formula & space group & system & method & remark & result & experiment \\
\hline
GaPO4 & I-4 & - & LDA & doubtful: it includes the strain energy of another functional's geometry & energy relative to the P3121 phase 10.15 meV/atom & - \\
Br6Cs3Lu & Fm-3m & under 1.5 GPa pressure & RPBE & doubtful & hole conductivity effective mass (directional harmonic mean) 2.422 m0 & - \\
LiMnO2 & P-1 & -4.5% biaxial strain in the (001) plane, other dimensions held & GGA-PBE & - & total magnetic moment per atom 0.00 Bohr magnetons per atom & - \\
Si4VW & I4_1/amd & - & r²SCAN & - & DOS near E_F (about ±0.4 eV) 0.309 states/eV per atom & - \\
wurtzite aluminum nitride & - & uniaxially strained by -0.5% along [1-100] & GGA-PBEsol & - & E(ε) − E(0) 0.270 meV/atom; uniaxial normal stress (compression negative) -1.586 GPa & - \\
silver selenide & P2_1/c & - & r²SCAN & - & average distance from the Se site to its 8 nearest neighbors 2.920 angstrom & - \\
rock-salt RbCl & Fm-3m & -1.5% biaxial strain in the (001) plane & GGA-PBEsol & without LO-TO splitting & highest phonon wavenumber at q = 0 (without LO–TO splitting) 128 1/cm & RbCl (Fm-3m): highest zone-centre phonon = 118 cm⁻¹ (film, far-infrared transmission) \\
O5TaV & I4mm & - & rSCAN & - & calculated bandgap 0.44 eV & - \\